First-principles data

Q: What does PBEsol give for Ga substituting for Sc in h-ScN (P63/mmc) (1 in 16)?
A: The computed largest energy gap near the Fermi level is 0.526 eV and the computed gap between the highest occupied and lowest unoccupied levels is 0.526 eV.
In experiments on undoped ScN (Fm-3m), the band gap is 0.9 eV.

Task: estimate the optB86b-vdW result for the Al_Si defect (4-fold site) in ordered Ge₁.₅Si₁.₅N₄ (R-3m) (site fraction 1/6).
Answer: computed largest energy gap near the Fermi level 1.819 eV and computed gap between the highest occupied and lowest unoccupied levels 0.000 eV

Task: estimate the PBE0+D4 result for InAl3O6 (R3).
Answer: computed largest energy gap near the Fermi level 5.972 eV and computed gap between the highest occupied and lowest unoccupied levels 5.972 eV

Task: estimate the HSE06@PBE result for the neutral Sb_Al defect (site 1 of 2) in ordered Ga₀.₂Al₀.₈Sb (Imm2) (supercell size: 30 atoms).
Answer: computed largest energy gap near the Fermi level 0.695 eV and computed gap between the highest occupied and lowest unoccupied levels 0.622 eV
In experiments on Ga0.2Al0.8Sb (alloy, F-43m), the band gap is 1.49 eV (300 K, cast ingot, p-type 8.6e17 to 2.8e18 cm-3, optical).

Task: estimate the HSE06 result for the neutral Vac_Se defect in Ga₃InS₃Se (P3m1) (supercell size: 32 atoms).
Answer: computed largest energy gap near the Fermi level 0.794 eV and computed gap between the highest occupied and lowest unoccupied levels 0.794 eV

Q: What does HSE06@PBE give for the Se_Te defect in TeZn (site fraction 1/16)?
A: The computed largest energy gap near the Fermi level is 2.294 eV and the computed gap between the highest occupied and lowest unoccupied levels is 2.294 eV.
In experiments on undoped TeZn (cubic, F-43m), the band gap is 2.26 eV (300 K).

Q: What does LDA give for the Cs_Ba defect in orthorhombic BaO₃Ti (+1% biaxial strain in the (001) plane, 1/6 doping)?
A: The computed largest energy gap near the Fermi level is 1.938 eV and the computed gap between the highest occupied and lowest unoccupied levels is 0.000 eV.
In experiments on undoped BaO3Ti (P4mm), the band gap is 3.1 eV (bulk).

Q: What does PBE0 give for N substituting for O (4-fold site) in CsSbP2O8 (P-3) (12.5% N)?
A: The computed largest energy gap near the Fermi level is 2.600 eV, the computed gap between the highest occupied and lowest unoccupied levels is 0.000 eV, the total spin moment per cell is 1 Bohr magnetons and the max. atomic spin moment m_s is 0.625 Bohr magnetons.

Task: estimate the PBEsol result for the neutral Fᵢ defect in fluorite CaF₂ (supercell size: 24 atoms).
Answer: computed largest energy gap near the Fermi level 7.143 eV and computed gap between the highest occupied and lowest unoccupied levels 0.000 eV
Experimentally, undoped CaF2 (Fm-3m) has a band gap of 12.5 eV.

Q: What does LDA give for the N_S defect in ordered GeS₀.₅Se₀.₅ (Pmn2₁) (site fraction 1/8) (remark: doubtful: it relaxed to a cell whose proportions differ from the given one's by over 8%)?
A: The computed largest energy gap near the Fermi level is 0.734 eV and the computed gap between the highest occupied and lowest unoccupied levels is 0.000 eV.
When undoped GeS0.5Se0.5 (alloy, Pnma) is measured, the band gap is 1.28 eV (optical absorption).

Q: What does PBE give for the neutral Ge_Te defect in a sheet of GaGeTe (supercell size: 24 atoms)?
A: The computed largest energy gap near the Fermi level is 0.330 eV and the computed gap between the highest occupied and lowest unoccupied levels is 0.330 eV.

Task: estimate the PBE result for the Sb_Cd defect in fluorite CdF₂ (Fm-3m) (site fraction 1/8).
Answer: computed largest energy gap near the Fermi level 2.544 eV and computed gap between the highest occupied and lowest unoccupied levels 0.000 eV
Experimentally, undoped CdF2 (Fm-3m) has a band gap of 8.0 eV (approximate value).

Task: estimate the PBE0 result for the Ti_Sc defect in O₄ScTa (C2/c) (site fraction 1/4) (remark: doubtful).
Answer: computed largest energy gap near the Fermi level 3.492 eV

Q: What does HSE06 give for the neutral Vac_Se defect in 2H-Se₂W (supercell size: 24 atoms)?
A: The computed largest energy gap near the Fermi level is 1.037 eV and the computed gap between the highest occupied and lowest unoccupied levels is 1.037 eV.
When undoped Se2W (2H, P63/mmc) is measured, the band gap is 1.2 eV.

Q: What does HSE06 give for Sb₂Se₂Te (R-3m)?
A: The computed largest energy gap near the Fermi level is 0.405 eV and the computed gap between the highest occupied and lowest unoccupied levels is 0.405 eV.

Q: What does PBEsol give for ordered Mg₀.₄Zn₀.₆O (Cm) (remark: doubtful: it relaxed to a cell whose proportions differ from the given one's by over 8%)?
A: The computed largest energy gap near the Fermi level is 1.275 eV and the computed gap between the highest occupied and lowest unoccupied levels is 1.275 eV.
Experiment gives Mg0.4Zn0.6O (alloy, wurtzite, P63mc) an optical gap of 4.35 eV (film, 298 K, direct-gap plot, excitonic edge, barrier layer, optical transmittance).